crystal  space group  case  experiment  method  remark  result
W3AlC2  P63/mmc  -  -  LDA  -  DOS within ~0.4 eV of EF 0.652 states/eV per atom
Mn5Fe5B4Si2  Cm  -1% biaxial strain in the (001) plane  -  PBEsol  -  maximum first-shell Fe–neighbour separation r_max 2.499 Å; strain component in the direction normal to (001) 0.632 %
Ge2Sb2S5  Cm, #8  -  -  r2SCAN  -  average volume per atom 24.0 Å³ per atom
Nd-Co-In compound NdCoIn3  Pnma, #62  -  -  PBE  -  lattice parameter a 9.010 Å; length of lattice vector b 4.407 Å; c lattice constant 11.46 Å
LaLuO3  Pnma  -  -  PBEsol  -  mh* (harmonic average over directions) 1.097 m0
Co-Ni-Al compound CoNiAl  P3m1, #156  under biaxial strain of -2.25% in the (10-10) plane, other dimensions fixed  -  PBEsol  -  DOS within ~0.2 eV of EF 1.062 states/eV per atom; average electron speed at the Fermi level 2.221 10⁵ m/s; spin polarisation in the vicinity of the Fermi level -26.53 %; maximum atom-resolved spin moment 0.675 μB; half-trace of the in-plane stress tensor (compression negative) -9.948 GPa
Ti3MoSi4  Pmmm  -0.75% biaxial strain in the (010) plane  -  PBEsol  -  average volume per atom 14.0 Å³ per atom
ordered MoS0.5Se0.75Te0.75  Pm, #6  -0.75% strain applied along the [100] axis  -  LDA  -  computed VBM–CBM gap 0.00 eV
Ca2CdSnCl8  P4mm  at 1.5 GPa  -  PBE+D3(BJ)  -  average volume per atom 25.9 Å³ per atom
Al3PAs2  P3m1, #156  -  -  MACE-MPA-0 (machine-learned potential)  -  C44 33.06 GPa
LiFePO4  Pnma  -  -  PBEsol  -  maximum first-shell Li–neighbour separation r_max 2.201 Å
Sn4SSeTe2  P2/m  +1.5% biaxial strain in the (001) plane  -  PBE  -  maximum first-shell Sn–neighbour separation r_max 3.215 Å; strain component in the direction normal to (001) -1.527 %
ordered RbTa0.5Nb0.5O3  P4/mmm, #123  -  -  PET-OMAD-S (machine-learned potential)  -  average volume per atom 13.0 Å³ per atom
CaPbSe2  P4/mmm  -  -  PBE  -  E_form -1.29 eV/atom
PtHfSe2Te2  P2/m, #10  under 4 GPa  -  r²SCAN+D3(BJ)  -  average volume per atom 24.0 Å³ per atom
FeNbS2Se2  P-6m2  -  -  optB86b-vdW  -  E_form -0.75 eV/atom
tungsten disulfide  -  2D form, in-plane εxx = εyy = +2%  -  GFN1-xTB (tight binding)  -  E_strained − E_unstrained 9.981 meV/atom; mean normal membrane stress (tension positive) 2.586 N/m
Ba3HfZr2O9 (barium hafnium zirconium oxide)  P4/mmm, #123  -  -  r2SCAN  -  electron effective mass 0.53 m0
Mo2CrN3  Cmc21  +1.2% biaxial strain in the (001) plane  -  PBEsol  -  maximum first-shell Mo–neighbour separation r_max 2.180 Å; strain component in the direction normal to (001) -0.808 %
PtTiSe2Te2  P-3m1, #164  under 1 GPa  -  r²SCAN+rVV10  -  DOS within ~0.2 eV of EF 0.475 states/eV per atom; spin polarisation in the vicinity of the Fermi level 61.92 %; maximum atom-resolved spin moment 0.328 μB
ordered W0.5Mo0.5S0.5Te1.5  P3m1, #156  -2% strain applied along the [1-100] axis  -  rVV10  without LO-TO splitting  highest-frequency Γ mode without LO–TO splitting 364 cm-1
Hf8N5 (hafnium nitride)  P-4m2, #115  +1.2% strain applied along the [001] axis  -  rSCAN  -  computed VBM–CBM gap 0.00 eV
Sn2Ge5Si5  P3m1, #156  -  -  MACE-MPA-0 (machine-learned potential)  -  average volume per atom 23.9 Å³ per atom
Bi2SSeTe  P2/m, #10  -  -  PBE+D3(BJ)  -  average volume per atom 29.0 Å³ per atom
SrPbRu2O6  Amm2  +2.4% biaxial strain in the (001) plane, other dimensions held  -  PBE  -  DOS within ~0.2 eV of EF 0.576 states/eV per atom
HfMn6Si6  P6/mmm  -  -  PBE  -  maximum atom-resolved spin moment 1.800 μB
19H-silicon carbide  -  -  SiC (4H, P63mc): band gap = 3.2 eV (298 K)  HSE06@PBE  -  computed VBM–CBM gap 2.91 eV
tetragonal perovskite strontium stannate  -  -  SrSnO3 (Pnma): band gap = 3.88 eV (powder, optical absorption edge)  HSE06@PBE  -  computed VBM–CBM gap 2.98 eV
In3Li5O4 (indium lithium oxide)  Pm, #6  -  -  PBE  doubtful  electron effective mass 0.61 m0
scandium niobate  Cmmm, #65  +1.5% strain applied along the [010] axis  -  PBE  -  lattice parameter a 6.705 Å; length of lattice vector b 7.023 Å; c lattice constant 3.123 Å; density 4.559 g/cm^3; mean distance to the closest neighbouring atom 2.010 Å; minimum distance from O to its nearest neighbors 1.971 Å
orthorhombic tridymite (silica)  C222_1, #20  +0.75% strain applied along the [100] axis  unstrained SiO2 (C2221): volume = 15.08 Å³/atom (diffraction)  Tersoff (force field)  -  average volume per atom 15.8 Å³ per atom
ordered In0.25Ga0.25Al0.5P  Cm, #8  -  -  PBEsol  -  lattice parameter a 13.05 Å; length of lattice vector b 3.933 Å; c lattice constant 6.808 Å; density 3.498 g/cm^3; mean distance to the closest neighbouring atom 2.377 Å; conventional unit cell angle β 100.0 deg